First-principles data

| compound | space group | system | experiment | theory | remark | result |
|---|---|---|---|---|---|---|
| BNbPt | Pnma | - | - | r²SCAN | - | bulk modulus B_0 264 GPa |
| Ag2HgSnTe4 | I-4 | - | - | r2SCAN+rVV10 | - | calculated density 6.51 g/cc; formation energy with respect to competing phases 16 meV per atom; cohesive energy 2.71 eV per atom |
| O6Sm2 | R-3c | - | - | HSE | 4f levels left out | calculated minimum direct band gap 5.66 eV |
| CdHgS2 | P3m1 | - | - | r2SCAN+rVV10 | - | G 14 GPa; elastic modulus (E) 40 GPa |
| AsHMnSr | P4/nmm | - | - | r²SCAN | - | max. atomic moment 3.92 Bohr magnetons; μ_0M 0.00 T; min(E_non-FM) − E_FM -474 meV per magnetic atom |
| LaO4Pt2 | I4_1/a | - | - | r²SCAN | - | ΔE_f -1.8 eV per atom |
| Cd2Fe3O8 | C2 | - | - | r²SCAN | - | calculated minimum direct band gap 0.35 eV |
| AlCoF6 | Fm-3m | - | - | GGA-PBE | - | magnetization M 0.0 Bohr magnetons per atom |
| K2Se3 | P2_12_12 | start: r²SCAN | - | GW (G0W0@r2SCAN) | - | calculated VBM–CBM gap 2.5 eV |
| gypsum (CaSO4·2H2O) | - | - | density = 2.3 g/cm³ (alabaster) | r²SCAN | - | calculated density 2.34 g/cc; formation energy with respect to competing phases 3 meV per atom; cohesive energy 4.33 eV per atom |
| F4Pb | I4_1/amd | - | F4Pb (I4/mmm): volume = 14.48 Å³/atom (diffraction) | r²SCAN | - | V/N 13 A^3/atom |
| BiBr3 | C2/m | - | - | HSE | - | calculated minimum direct band gap 3.49 eV |
| Fe2RbTe3 | Cmcm | transition: Néel | - | r2SCAN+rVV10 fit to orders, mean field | - | Néel temperature in the mean-field approximation from a fit to the energies of magnetic configurations 1661 K |
| F6IrK | P4_2/m | - | - | r²SCAN | - | calculated density 4.45 g/cc; formation energy with respect to competing phases 8 meV per atom; cohesive energy 3.79 eV per atom |
| Tl2SnF6 | Fm-3m | - | - | HSE | - | calculated VBM–CBM gap 5.7 eV |
| CaMgZnN2 | P3m1 | - | CaMgZnN2 (alloy, P-3m1): band gap = 2.45 eV (300 K, band-to-band photoluminescence peak) | HSE | - | calculated VBM–CBM gap 2.4 eV |
| CoNiAs | F-43m | - | - | r²SCAN | - | magnetization M 0.0 Bohr magnetons per atom |
| Cd2AuGaO4 | P-3m1 | - | - | r²SCAN | - | calculated density 8.23 g/cc; cohesive energy 3.57 eV per atom; total DOS at the Fermi energy 0.161 per eV per atom |
| Fe8N | I4/mmm | transition: Curie | - | r2SCAN linear response, mean field | - | mean-field T_C from linear-response exchange parameters 2304 K |
| Gd2GeMoO8 | I-4 | - | - | r²SCAN | - | V/N 12 A^3/atom |
| OPb | Ibam | - | OPb (phase not stated): density = 9.3 g/cm³, cohesive energy = 662 kJ/mol, or 3.43 eV per atom (heats of formation) | r2SCAN+rVV10 | - | calculated density 9.61 g/cc; formation energy with respect to competing phases 7 meV per atom; cohesive energy 4.24 eV per atom |
| BrCl2IZr2 | Pm | - | - | r2SCAN+rVV10 | - | ΔE_f -1.6 eV per atom |
| LaPtI | P-3m1 | - | - | r2SCAN+rVV10 | - | calculated density 7.88 g/cc; formation energy with respect to competing phases -3 meV per atom; cohesive energy 5.38 eV per atom |
| FePPd4 | Cmcm | - | - | r²SCAN | - | ΔE_f -0.3 eV per atom |